Formula	Symmetry	Case	Functional	Volume per atom [Å^3/atom]	experiment
Ru₂GeHf	P4/mmm, tetragonal	-	MACE-MPA-0 (machine-learned potential)	15.3	-
Hf₂TiC₂N	P-3m1, trigonal	-	GGA-PBE	11.5	-
ScAuSi	F-43m, cubic	-	GGA-PBEsol	19.1	ScAuSi (P-6m2): volume = 17.42 Å³/atom (diffraction)
lonsdaleite Si	-	under uniaxial strain of +0.5% in the [11-20] direction	GGA-PBEsol	20.1	unstrained Si (Fd-3m): volume = 20.02 Å³/atom (300 K, diffraction)
Ba2LaSbO6	R-3	-	CHGNet 0.3.0 (machine-learned potential)	16.6	-
wurtzite ZnS	P63mc	+2.25% biaxial strain in the (0001) plane	GGA-PBEsol	19.8	unstrained ZnS (P63mc): volume = 19.81 Å³/atom (diffraction)
Ga₂AlBN₄	P-42m, tetragonal	(001) plane strained biaxially by +1.5%	GGA-PBEsol	9.7	-
ceria (CeO₂)	Fm-3m, cubic	(001) plane strained biaxially by -1.5%	MS2	13.0	unstrained CeO2 (Fm-3m): volume = 13.20 Å³/atom (diffraction)
L12 TaRh₃	Pm-3m, cubic	-	r2SCAN meta-GGA	14.6	volume = 14.38 Å³/atom (diffraction)
NbZr₂CN₂	P3m1, trigonal	-	GGA-PBE	11.9	-
fluorite-type LaH₂	Fm-3m, cubic	-	DFT-LDA	14.3	volume = 15.17 Å³/atom (diffraction)
rock-salt SrSe	Fm-3m	+3% biaxial strain in the (001) plane	PET-OMat-S (machine-learned potential)	32.9	unstrained SrSe (Fm-3m): volume = 30.23 Å³/atom (diffraction)
sudburyite (PdSb)	P63/mmc	+1% biaxial strain in the (0001) plane	PBE+rVV10L	21.0	unstrained PdSb (P63/mmc): volume = 20.10 Å³/atom (diffraction)
Zr₃NbN₄	Cmmm, orthorhombic	-	r2SCAN meta-GGA	11.7	-
γ-MoC	P-6m2, hexagonal	under 20 GPa pressure	CHGNet 0.3.0 (machine-learned potential)	10.0	-
InP	-	under uniaxial strain of +0.75% in the [001] direction	Vashishta (force field)	25.3	unstrained InP (F-43m): volume = 25.03 Å³/atom (diffraction)
LaAl₂Ge₂	P-3m1, trigonal	under uniaxial strain of +1% in the [0001] direction	GGA-PBEsol	22.1	unstrained LaAl2Ge2 (P-3m1): volume = 22.43 Å³/atom (diffraction)
zinc blende BP	F-43m, cubic	-	GGA-PBE	11.8	volume = 11.68 Å³/atom (diffraction)
C15 HfZn₂	Fd-3m, cubic	-	r2SCAN meta-GGA	16.1	volume = 16.34 Å³/atom (diffraction)
MgCd₂Te₃	P3m1, trigonal	-	PW91	35.2	-
CdZnSSe	R3m	-	PET-OMAD-S (machine-learned potential)	23.5	-
Zn₂SeS	P-4m2, tetragonal	-	PET-OMAD-S (machine-learned potential)	20.7	-
Pt2Si	I4/mmm	+1% biaxial strain in the (001) plane	GGA-PBE	16.1	unstrained Pt2Si (I4/mmm): volume = 15.49 Å³/atom (diffraction)
zinc-blende AlP	F-43m	+1.5% biaxial strain in the (001) plane	GGA-PBE	21.2	-
B2 RhIn	-	-	GGA-PBE	17.0	volume = 16.32 Å³/atom (diffraction)
La₄Bi₃Sb	Pm-3m, cubic	-	GGA-PBEsol	34.8	-
O3-NaRhO2	R-3m	+1% biaxial strain in the (0001) plane	GGA-PBE	11.3	unstrained NaRhO2 (R-3m): volume = 10.75 Å³/atom (diffraction)
AlAs	-	under 4 GPa pressure	GGA-PBEsol	21.8	AlAs (F-43m) at ambient pressure: volume = 22.67 Å³/atom (diffraction)
LaIn₃	Pm-3m, cubic	-	r2SCAN meta-GGA	27.1	-
ScInN₂	P-4m2, tetragonal	(001) plane strained biaxially by -1%	PET-MAD-S 1.6 (machine-learned potential)	15.0	-
Heusler YCu2In	Fm-3m	-	DFT-LDA	16.8	volume = 17.98 Å³/atom (diffraction)
rock salt ScSb	-	under 3 GPa pressure	GGA-PBEsol	23.6	ScSb (Fm-3m) at ambient pressure: volume = 24.87 Å³/atom (diffraction)